DFT results

According to HSE06, Sb3AlN2As2 (space group P3m1, no. 156) has a calculated Eg^dir of 0.509 eV and a hole conductivity effective mass (directional harmonic mean) of 0.223 m₀. According to M06-2X, hexagonal delafossite ScCuO2 (remark: doubtful: the step to a band edge, which was taken from another method's bands, may not hold here) has a calculated Eg^dir of 7.051 eV. Experimentally, ScCuO2 (3-layer polytype, R-3m) has an optical gap of 3.88 eV (powder, UV-vis absorption spectra). At the HSE06 level, Bi6S2Te7 (space group C2/m) shows a calculated Eg^dir of 0.983 eV. According to evGW0@PBEsol, Cs2KYBr6 (space group Fm-3m, no. 225) (+1.2% biaxial strain in the (001) plane) has a calculated Eg^dir of 6.775 eV. According to HSE06, orthorhombic Bi2Se3 (+0.75% shear strain between [010] and [001]) has a calculated Eg^dir of 1.515 eV. As measured, unstrained Bi2Se3 (tetradymite type, R-3m) has a band gap of 0.28 eV. At the HSE06+D3 level, C5H9NO6S (space group P-1, no. 2) (+3% uniaxial strain along [001]) shows a calculated Eg^dir of 4.723 eV, an E_strained − E_unstrained of 0.312 meV per atom and a σ (uniaxial, tension positive) of 0.769 GPa. At the r2SCAN level, Sr3WO6 (space group Fm-3m) (at 3 GPa) shows a calculated Eg^dir of 3.334 eV. According to HSE06+D3, C4H5BrIN3 (space group P-1) has a calculated Eg^dir of 3.088 eV. At the r2SCAN level, Ca4HgTe4S (space group Immm) shows a calculated Eg^dir of 1.125 eV. At the HSE06+D3(BJ) level, SOCl2 (space group P2_1/m, no. 11) shows a calculated Eg^dir of 4.876 eV. According to HSE06, Cd5Be3Se6Te2 (space group R3m) has a calculated Eg^dir of 0.847 eV. At the HSE06+D3 level, C4H5IN2O (space group P-1, no. 2) shows a calculated Eg^dir of 4.943 eV. According to LDA (VWN), Hf2TiS6 (space group R-3, no. 148) (at 2 GPa) has a calculated Eg^dir of 0.769 eV. At the LC-ωPBE level, Mg4Sn3GeAs8 (space group P1, no. 1) shows a calculated Eg^dir of 5.850 eV. At the LDA level, LiRuO3 (space group R-3) (remark: doubtful: the gap is so narrow that the bands may be crossed or inverted) shows a calculated Eg^dir of 0.085 eV. At the r2SCAN50 level, KAg2PCl6 (space group R3, no. 146) (+1% biaxial strain in the (0001) plane) shows a calculated Eg^dir of 6.837 eV. At the HSE06 level, Sn4Pb2S3Te3 (space group P3m1) shows a calculated Eg^dir of 0.363 eV. According to r2SCAN+D3(BJ), C18H12N2O2 (space group C2, no. 5) has a calculated Eg^dir of 3.076 eV. According to HSE06, MgPb4S5 (space group R-3m, no. 166) has a calculated Eg^dir of 1.097 eV. At the r2SCAN level, MgHg2ZnTe4 (space group R3m, no. 160) shows a calculated Eg^dir of 0.496 eV. According to PBEsol+SOC, Ag2ZnSiTe4 (space group I-4) has a calculated Eg^dir of 0.434 eV. According to LDA, Mg4SnSiO8 (space group P3m1, no. 156) has a calculated Eg^dir of 2.959 eV. At the HSE06 level, InGa3P2Sb2 (space group Cmm2, no. 35) (on the lattice of InAl3P2Sb2) shows a calculated Eg^dir of 0.484 eV. At the MS2 level, Pt4SnS6Se4 (space group P3m1) (at 0.5 GPa) shows a calculated Eg^dir of 0.960 eV. According to rVV10, Ti2SSeTe2 (space group R3m, no. 160) has a calculated Eg^dir of 0.534 eV. According to r2SCAN+D3(BJ), La3InTe6 (space group R3m) has a calculated Eg^dir of 1.080 eV. According to PBEsol, Mg2PbSnSe4 (space group Pmm2, no. 25) has a calculated Eg^dir of 0.881 eV. According to HSE06+D3(BJ), C10H6Cl2N2S2 (space group P-1, no. 2) has a calculated Eg^dir of 3.293 eV. According to HSE06, CaNiO2 (space group P4/mmm) (remark: doubtful) has a calculated Eg^dir of 2.559 eV. According to LDA, BeCu2I4 (space group I-42m) has a calculated Eg^dir of 2.379 eV. According to DD-r2SCANH, CaHgPH (space group P6_3mc, no. 186) has a calculated Eg^dir of 1.467 eV. At the CAM-B3LYP level, Sr3WS6 (space group C2/m) shows a calculated Eg^dir of 3.701 eV and a median energy of optical transitions of 7.200 eV.